Simulation summary

ReAlSi (P4/mmm, #123) by a learned potential, on a structure that the potential relaxed and DFT didn't -> equilibrium volume V_0 from ML force field relaxation only (no DFT relaxation) 13.43 Å3/atom, MLIP formation energy (MLIP-relaxed structure, no DFT relaxation) -0.407 eV per atom, MLIP energy above competing phases (MLIP-relaxed structure, no DFT relaxation) 66 meV per atom
Mg4Zr3N7 (R3, #146) by r2SCAN meta-GGA -> incompressibility 185 GPa
CuBe2CoO4 (R-3m, #166) by r2SCAN+U -> magnetization M 0.00 μB/atom
NaTaO2 (P-6m2, #187) by HSE06 hybrid DFT -> theoretical band gap 1.99 eV
ordered OsGe0.75Si0.25 (R3, #146) by r2SCAN with the gap of HSE06, with independent particles -> extinction coefficient k of the film at 365 nm 2.15, optical constant n of the film at a wavelength of 365 nm 4.01
MnRh2O4 (Pnma, #62) by r2SCAN+U -> site magnetic moment (max.) 4.24 Bohr magnetons, saturation magnetisation μ_0M_s 0.00 T, energy gain of the FM state over the most stable alternative spin configuration -19 meV per magnetic atom
FeCo2Ni3Pt3 (C2, #5) by DFT (PBEsol) -> minimum eigenvalue of the electron-phonon resistivity tensor ρ_e-ph at room temperature 3.64 μΩ cm, average current spin polarisation with electron–phonon scattering alone 93 %, unsigned mean current spin polarisation with phonon scattering alone 93 %, phonon-limited current spin polarization P, maximized over direction 94 %
Y4BiTe3 (Pm-3m, #221) by DFT (PBEsol) -> theoretical density 6.87 g/cm^3, energy relative to the most stable decomposition products 18 meV per atom, density of states at the Fermi level 0.49 per eV per atom
Lu4C3 (I-43d, #220) by r2SCAN meta-GGA -> volume 15.8 Å3/atom
TiCrTc2 (Fm-3m, #225) by r2SCAN meta-GGA -> incompressibility 257 GPa
FeV2O6 (C2/c), temperature: 300 by Boltzmann equation in r2SCAN+U (remark: without scattering by spins) -> r2SCAN+U direction-averaged lattice thermal conductivity κ_L at room temperature 1.23 W/m-K, smallest principal value of the lattice thermal conductivity tensor at room temperature from the Boltzmann transport equation with r²SCAN+U 1.14 W/m-K, lattice thermal conductivity anisotropy κ_max/κ_min at room temperature (r2SCAN+U, BTE) 1.12
ZnIn6Pb4 (I4/mmm, #139) by r2SCAN meta-GGA -> volume 28.1 Å3/atom
ClO3F (R3m) by r2SCAN+rVV10 -> enthalpy of formation -0.16 eV per atom
Ge2ON2 (P6_3/m, #176) by r2SCAN meta-GGA -> enthalpy of formation -0.62 eV per atom
Au3Ge5P6 (I-43m) by r2SCAN+rVV10 -> magnetization M 0.00 μB/atom
Pt2AuIn3Sn3 (P3m1, #156) by r2SCAN+rVV10 -> theoretical density 10.60 g/cm^3, energy relative to the most stable decomposition products 7 meV per atom, cohesion energy 4.26 eV per atom, density of states at the Fermi level 0.30 per eV per atom
PtAlO2 (R-3m, #166) by r2SCAN meta-GGA -> enthalpy of formation -2.18 eV per atom
BSO4F (R3) by an optimally tuned hybrid (PBE-based) -> min. direct gap minus E_g (optimally tuned hybrid DFT) 0.08 eV, tuned short-range Fock exchange fraction α 38.8 %, spread of the Wannier function used for tuning 0.83 Å²
LiTb2Ir2 (Immm, #71) by r2SCAN+rVV10 -> current spin polarisation (positive for majority spin) 0.00 %, rms Fermi velocity 6.10 10⁵ m/s, lowest intraband plasma frequency over all polarization directions 3.64 eV, ρ × λ 17.7 10⁻¹⁶ Ω m², resistivity–mean free path product along the most favorable axis 14.7 10⁻¹⁶ Ω m², ρ_0λ along the worst transport axis 21.4 10⁻¹⁶ Ω m²
TlErSe2 (R-3m, #166) by r2SCAN+rVV10 (remark: 4f levels left out) -> theoretical band gap 1.39 eV
Na6NiO4 (Cc, #9) by r2SCAN+U -> incompressibility 61 GPa
BaAgTiNbO6 (F-43m, #216) by HSE06 hybrid DFT (remark: without LO-TO splitting) -> top zone-centre optical mode 856 cm^-1
Ag2CdGeTe4 (I-42m), temperature: 300 by Boltzmann equation in r2SCAN+rVV10 (remark: without scattering by electrons) -> average lattice thermal conductivity at room temperature (r2SCAN+rVV10) 0.80 W/m-K, 300 K lattice thermal conductivity (LTC) in the lowest-κ direction from r2SCAN Boltzmann transport calculations 0.64 W/m-K, ratio of maximum to minimum directional lattice thermal conductivity at room temperature from the Boltzmann transport equation with the r2SCAN functional 1.37
ZnTiN2 (Pna21), (100) surface by r2SCAN meta-GGA -> surface energy σ 1.73 J m⁻²
Ti2NbTe6 (P-31m) by rev-vdW-DF2 -> volume 26.4 Å3/atom
LuHf3Pt4Sn4 (P-43m) by r2SCAN meta-GGA -> G-modulus 58 GPa, Young's modulus 154 GPa
Sb2Te3 (Pnma, #62) by r2SCAN+rVV10 -> incompressibility 26 GPa; vs observed: Sb2Te3 (R-3m): bulk modulus 40 GPa (equation of state with B' = 4.0)
ordered ZnZr0.9375Ti0.0625N2 (P1, #1) by r2SCAN meta-GGA -> enthalpy of formation -1.06 eV per atom
Ge5Sb2Te8 (P-3m1) by HSE06 hybrid DFT -> theoretical smallest valence-to-conduction band separation at the same k-point 0.52 eV
BaLaBiTe (P4/mmm, #123) by r2SCAN meta-GGA -> magnetization M 0.00 μB/atom
Cs3AsTe4 (1 1 1) (Pnma, #62) by r2SCAN+rVV10 -> E_vac − E_VBM 3.81 eV
Cd3MnO4 (Pm-3m, #221) by r2SCAN+U -> theoretical band gap 0.45 eV